First-principles data

rhombohedral Bi2Se3 / mBEEF / calculated max. energy gap near E_F 0.650 eV / calculated E_LUMO − E_HOMO 0.650 eV [experiment: band gap 0.3 eV (quintuple-layer structure, ARPES)]
NaLi2AcP2 (P-3m1, no. 164), point defect H(i)^{0}, supercell of 54 atoms / HSE06 (remark: doubtful: the moment doesn't fit the electron count, so bands are partly filled on this k-mesh) / calculated max. energy gap near E_F 1.293 eV / calculated E_LUMO − E_HOMO 0.000 eV / total spin magnetic moment of the cell 0.765 Bohr magnetons / largest single-site spin moment (m_max) 0.151 Bohr magnetons